First-principles data

Compound	Symmetry	Case	experimental value	Functional	Remark	Net moment [μB/atom]
VMoSe2Te2	P3m1	in the unit cell of WMoSe2Te2	-	vdW-DF-cx	-	0.14
NaCrSe2	C2/m	at 3 GPa	NaCrSe2 (R-3m) at ambient pressure: saturation moment per atom = 0.75 μB (single crystal, in a saturating field, 2 K, SQUID magnetometry)	mBJ	not the ground state	0.00